Computed values

K2Sb2SSe3 (P1) by HSE06 → ΔEf -0.8 eV per atom
CuSe2Cl (P21/c), freestanding sheet, 2 layers by r2SCAN+D3(BJ)-ATM → mh* (harmonic average over directions) 0.979 m_e
3R-CuYO2 by r²SCAN → cell parameter a 3.533 Å, lattice parameter c 17.00 Å [experiment: a = 3.53, c = 17.13 Å (3-layer polytype, powder)]
VTaO5 (P4/n) by PET-OMAD-S (machine-learned potential) → volume per atom 13 Å³/atom [experiment: VTaO5 (Pnma): volume = 16.19 Å³/atom (diffraction)]